First-principles data

Compound  Symmetry  Theory  Result  lab value
MnNb2TeS3  Pc  r²SCAN+rVV10  maximum atomic magnetic moment μ_max 4.10 μ_B; saturation magnetization 0.00 T; lowest energy among non-FM spin configurations, referenced to FM -23 meV per magnetic atom  -
U5P2S3  R-3m  DFT-r2SCAN  maximum atomic magnetic moment μ_max 2.26 μ_B; saturation magnetization 0.69 T; absolute value of the spin polarization at EF 17 %; lowest energy among non-FM spin configurations, referenced to FM 11 meV per magnetic atom  -
V3F7  C2/c  r²SCAN+rVV10  maximum atomic magnetic moment μ_max 2.06 μ_B; saturation magnetization 0.00 T; lowest energy among non-FM spin configurations, referenced to FM -13 meV per magnetic atom  -
Na2CoN  P4/mmm  DFT-r2SCAN  maximum atomic magnetic moment μ_max 1.37 μ_B; saturation magnetization 0.00 T; lowest energy among non-FM spin configurations, referenced to FM -325 meV per magnetic atom  -
Li10Ge5IrO18  C2  DFT-r2SCAN  maximum atomic magnetic moment μ_max 1.07 μ_B; saturation magnetization 0.00 T; lowest energy among non-FM spin configurations, referenced to FM -23 meV per magnetic atom  -
MnVO3  Cc  r²SCAN+U  maximum atomic magnetic moment μ_max 4.09 μ_B; saturation magnetization 0.00 T; lowest energy among non-FM spin configurations, referenced to FM -4.3 meV per magnetic atom  -
NaMn2ScO6  Pmmn  DFT-r2SCAN  maximum atomic magnetic moment μ_max 2.34 μ_B; saturation magnetization 0.00 T; lowest energy among non-FM spin configurations, referenced to FM -47.5 meV per magnetic atom  -
U2O2S  P-3m1  DFT-r2SCAN  maximum atomic magnetic moment μ_max 2.09 μ_B; saturation magnetization 0.00 T; absolute value of the spin polarization at EF 0.0 %  -
Mn2VF6  P-31m  DFT-r2SCAN  maximum atomic magnetic moment μ_max 4.23 μ_B; saturation magnetization 0.73 T; lowest energy among non-FM spin configurations, referenced to FM -17.5 meV per magnetic atom  -
BiNiO3  P21/c  r²SCAN+rVV10  maximum atomic magnetic moment μ_max 1.36 μ_B; saturation magnetization 0.21 T; absolute value of the spin polarization at EF 24 %; lowest energy among non-FM spin configurations, referenced to FM 5 meV per magnetic atom  BiNiO3 (P-1): ordered moment = 1.76 μB (for Ni, 5 K, neutron powder diffraction)
Mn2Fe2Co5Sn  R-3m  DFT-PBE  maximum atomic magnetic moment μ_max 3.06 μ_B; saturation magnetization 1.78 T; absolute value of the spin polarization at EF 90 %; lowest energy among non-FM spin configurations, referenced to FM 153 meV per magnetic atom  -
MnCO3  R3  r²SCAN+U  maximum atomic magnetic moment μ_max 4.32 μ_B; saturation magnetization 0.00 T; lowest energy among non-FM spin configurations, referenced to FM -11 meV per magnetic atom  MnCO3 (calcite, R-3c): ordered moment = 5 μB (for Mn)
Sc6NiSi3  P63/m  DFT-r2SCAN  maximum atomic magnetic moment μ_max 0.37 μ_B; saturation magnetization 0.00 T; absolute value of the spin polarization at EF 0.0 %; lowest energy among non-FM spin configurations, referenced to FM -8 meV per magnetic atom  -
pyrochlore Lu2V2O7  Fd-3m  PBE0  maximum atomic magnetic moment μ_max 0.82 μ_B; saturation magnetization 0.19 T; lowest energy among non-FM spin configurations, referenced to FM 4 meV per magnetic atom  ordered moment = 0.97 μB (powder, for V, 5 K, SQUID saturation moment per V), net moment = 0.176 μB/atom (at 5 K, by magnetisation measurements, on a polycrystal)
PdVF6  P-1  r²SCAN+U  maximum atomic magnetic moment μ_max 1.41 μ_B; saturation magnetization 0.00 T; lowest energy among non-FM spin configurations, referenced to FM -41 meV per magnetic atom  -
CaMnO2  P21/m  r²SCAN+U  maximum atomic magnetic moment μ_max 4.29 μ_B; saturation magnetization 0.00 T; lowest energy among non-FM spin configurations, referenced to FM -15 meV per magnetic atom  -